With rev-vdW-DF2, we obtain for tetragonal Nb7Pt [P4/mmm] (remark: without LO-TO splitting) an ω_max(Γ) of 244 cm^-1.
Calculations on trigonal CsAgHfF6 [P312] with r2SCAN meta-GGA (remark: without LO-TO splitting) yield an ω_max(Γ) of 577 cm^-1.
With r2SCAN meta-GGA, we obtain for cubic Nb2CrMn [Fm-3m] (uniaxial strain ∥ [001]: +1%) (remark: without LO-TO splitting) an ω_max(Γ) of 268 cm^-1.
With DFT (PBEsol), we obtain for TaNbMo2P4 [Amm2] (remark: without LO-TO splitting) an ω_max(Γ) of 434 cm^-1.
With vdW-DF-C09, we obtain for rhombohedral ZnSiS3 [R-3] (remark: without LO-TO splitting) an ω_max(Γ) of 460 cm^-1.
With r²SCAN+D3(BJ), we obtain for triclinic GaCl3 [P-1] (at a pressure of 1.5 GPa) (remark: without LO-TO splitting) an ω_max(Γ) of 452 cm^-1.
With DFT (PBEsol), we obtain for LaVO4 [P4/nbm] (at 3 GPa) (remark: without LO-TO splitting) an ω_max(Γ) of 815 cm^-1. In the lab, LaVO4 (monazite, P21/c) at ambient pressure shows a highest zone-centre phonon of 881 cm⁻¹ (infrared).
With DFT (PBEsol), we obtain for tetragonal NaHg2GaS4 [I-42m] (constrained to the AgHg2GaS4 lattice) (remark: without LO-TO splitting) an ω_max(Γ) of 354 cm^-1.